Computed values

With PBEsol, we obtain for Ge2Zn3As2O2 (space group I4/mmm) a lowest zone-center optical phonon frequency (negative if imaginary) of -264.2 1/cm. Calculations on MoS3 (space group P2_1/m) with rVV10 yield a lowest zone-center optical phonon frequency (negative if imaginary) of 69.50 1/cm. With rVV10, we obtain for WTe2 (space group R3m) a lowest zone-center optical phonon frequency (negative if imaginary) of 115.2 1/cm. With PET-OMAD-S (machine-learned potential), we obtain for CsBaInP2 (space group P-4m2) a lowest zone-center optical phonon frequency (negative if imaginary) of -41.42 1/cm. With SevenNet-0 (machine-learned potential), we obtain for D022 NbAl3 (space group I4/mmm) (uniaxial [001] strain of +3.6%) a lowest zone-center optical phonon frequency (negative if imaginary) of 118.5 1/cm. With PBE, we obtain for a free-standing 2D crystal of TaSe2 (in-plane uniaxial ε = -1%, ⊥ shortest lattice translation) a lowest zone-center optical phonon frequency (negative if imaginary) of 131.5 1/cm. Calculations on Be2ScN2Cl (space group P-6m2) with PBE yield a lowest zone-center optical phonon frequency (negative if imaginary) of 24.00 1/cm. Calculations on antifluorite Li2O (biaxial ε∥ = -1.6%, (111) plane) with PBEsol yield a lowest zone-center optical phonon frequency (negative if imaginary) of 443.2 1/cm and an average high-frequency dielectric constant of 2.951. Experiment gives unstrained Li2O (Fm-3m) an electronic permittivity of 2.68 (infrared reflectivity). With PBE+D3(BJ), we obtain for CdI2-type SnSe2 (pressure: 1 GPa) a lowest zone-center optical phonon frequency (negative if imaginary) of 129.5 1/cm. Calculations on Ge3N4 (space group P31c) (biaxial ε∥ = +0.5%, (0001) plane) with LDA yield a lowest zone-center optical phonon frequency (negative if imaginary) of 113.8 1/cm and an average high-frequency dielectric constant of 5.075. With PBE, we obtain for Na6SbBi (space group P-6m2) (uniaxial [1-100] strain of +1%, laterally clamped) a lowest zone-center optical phonon frequency (negative if imaginary) of 36.56 1/cm. With PBE, we obtain for hexagonal alpha-Al2S3 (biaxial ε∥ = +2%, (0001) plane) a lowest zone-center optical phonon frequency (negative if imaginary) of 59.29 1/cm and an average high-frequency dielectric constant of 4.801. Calculations on NaFeAs (space group P4/nmm) with r2SCAN (remark: doubtful) yield a lowest zone-center optical phonon frequency (negative if imaginary) of 142.7 1/cm. With PBEsol, we obtain for hexagonal-diamond Ge (uniaxial [11-20] strain of +2.4%, laterally clamped) a lowest zone-center optical phonon frequency (negative if imaginary) of 49.49 1/cm. With PET-OMAD-S (machine-learned potential), we obtain for trigonal Mg3Sb2 (at the lattice parameters of Mg3Bi2) a lowest zone-center optical phonon frequency (negative if imaginary) of 72.60 1/cm. Calculations on marcasite-type RuAs2 (space group Pnnm) (+1.6% biaxial strain in the (001) plane) with MACE-MPA-0 (machine-learned potential) yield a lowest zone-center optical phonon frequency (negative if imaginary) of 112.2 1/cm.